Calculated properties

Within PBE+D3(BJ), Mo1 Re1 Se4 (#187) is found to have a formation energy of -0.38 eV/atom. Within PBE, SnAlAsSe (P4/mmm) is found to have a volume of 23.0 Å³/atom. Within rVV10, F6 Pb2 Zn1 (#139) (remark: without LO-TO splitting) is found to have a highest zone-center phonon of 475 cm-1. CuPt-ordered InGaSb2 (R3m) (-2.4% biaxial strain in the (0001) plane) was studied in PBE, where its strain normal to the (0001) plane equals 1.266 %. Within MACE-MPA-0 (machine-learned potential), Ba2 O6 Sn1 Ti1 (#123) (started as Pmm2) is found to have a formation energy of -2.77 eV/atom. S8 Ta1 W3 (#8) (-2% biaxial strain in the (100) plane) was studied in PBE+D3(BJ), where its lattice constant a equals 12.10 Å, its lattice constant b equals 3.135 Å, its lattice constant c equals 10.87 Å, its density equals 8.051 g/cm³, its mean distance to the nearest neighbour equals 2.400 Å and its shortest distance from Ta to its first shell of neighbours equals 2.426 Å. When LaNi5 (P6/mmm) is measured, the band gap is 0 eV (a metal, no gap). CaCu5-type lanthanum pentanickel was studied in PBE, where its computed band gap equals 0.00 eV. Al2 As5 Ga2 In1 (#8) (+2% biaxial strain in the (001) plane, other dimensions held) was studied in PBE (remark: doubtful: the gap is so narrow that the bands may be inverted), where its electron effective mass equals 0.02 m_e. Within HSE06, Ba1 Fe2 Hf1 O6 (#123) is found to have a largest spin moment on one atom of 3.889 μB. HfNbCN (P4/mmm) was studied in PET-MAD-S 1.6 (machine-learned potential), where its bulk modulus equals 249 GPa. AcN (actinium nitride) (#186) was studied in PBEsol, where its volume equals 24.2 Å³/atom. FeOCl (P2/c) (-1% uniaxial strain along [100]) was studied in LDA+U, where its largest spin moment on one atom equals 4.009 μB. Within r2SCAN, Co4ZnGe3 (R3) (remark: doubtful: it includes the strain energy of another functional's geometry) is found to have a formation energy of -0.07 eV/atom. SrZn2As2 (P4/nmm) was studied in SCAN, where its density of states within about 0.2 eV of the Fermi level equals 0.240 states/eV per atom. Within HSE06@PBE, CuAu-ordered GaAlAs2 (P-4m2) (-1% uniaxial strain along [001]) is found to have a computed band gap of 1.82 eV. Mo1 O6 W1 (#38) (+0.8% biaxial strain in the (001) plane) was studied in PBE (remark: doubtful), where its hole mass (harmonic mean over directions) equals 1.664 m_e. Within PET-OMat-S (machine-learned potential), As2 Ga1 In1 (#156) (on the lattice of InGaSb2) is found to have a bulk modulus of 14 GPa. Within PBE, Br5 Cd1 I1 Rb2 Sn1 (#47) (remark: doubtful: it includes the strain energy of another functional's geometry) is found to have a formation energy of -1.22 eV/atom. Within PBE+U, Eu1 O6 Sr1 Zr2 (#65) is found to have a volume of 14.2 Å³/atom. Within MACE-MPA-0 (machine-learned potential), Al2 Co1 Ru1 (#123) is found to have a bulk modulus of 185 GPa. CdZnS2 (Cm) was studied in Stillinger-Weber (force field), where its volume equals 22.2 Å³/atom. In the lab, LiIO3 (P63) shows a formation enthalpy of -122.35 kcal/mol, or -1.0611 eV/atom (298 K). Within PBE, LiIO₃ (lithium iodate) (#173) is found to have a formation energy of -0.79 eV/atom. Within PBEsol, Al1 In1 O3 (#155) (-1.5% uniaxial strain along [1-100]) is found to have a mean transverse strain of 0.498 %. Within PBEsol, As1 Fe2 Li2 P1 (#99) (spins alternating (100) planes) (remark: doubtful: it includes the strain energy of another functional's geometry) is found to have an energy relative to the ferromagnetic start of 0.30 meV per Fe atom. Within PBE, Cd1 In1 O4 Sc1 (#74) (-3% uniaxial strain along [100]) is found to have an electron effective mass of 0.27 m_e. Within PBE, marcasite-type nickel diantimonide (-2.4% biaxial strain in the (001) plane) (remark: doubtful) is found to have an energy relative to the unstrained cell of 14.11 meV/atom. Within PBE, Al1 Fe1 Ni6 (#123) is found to have a lattice constant a of 5.021 Å, a lattice constant c of 3.560 Å, a density of 8.047 g/cm³ and a mean distance to the nearest neighbour of 2.496 Å. InGa2SbAs2 (P3m1) was studied in SevenNet-l3i5 (machine-learned potential), where its shear modulus (Hill average) equals 21.39 GPa, its Young's modulus (Hill average) equals 55.27 GPa, its elastic constant C11 equals 73.94 GPa, its elastic constant C12 equals 29.75 GPa, its elastic constant C13 equals 27.31 GPa and its elastic constant C33 equals 81.80 GPa. Within HSE06@PBE, Al8 S1 Se3 Te4 (#156) (-2.4% biaxial strain in the (0001) plane) is found to have a computed band gap of 1.41 eV. In4SbP3 (P-43m) was studied in LDA, where its density equals 5.225 g/cm³, its mean distance to the nearest neighbour equals 2.573 Å, its lattice constant a equals 5.983 Å and its mean distance from the P site to its 4 nearest neighbours equals 2.552 Å. Within PBE, Mg1 O2 Zn1 (#156) (+1% uniaxial strain along [0001]) is found to have a hole mass (harmonic mean over directions) of 0.955 m_e. Within AM05, Ti (Fm-3m) is found to have a density of states within about 0.2 eV of the Fermi level of 1.718 states/eV per atom and a mean Fermi velocity of 3.381 10⁵ m/s.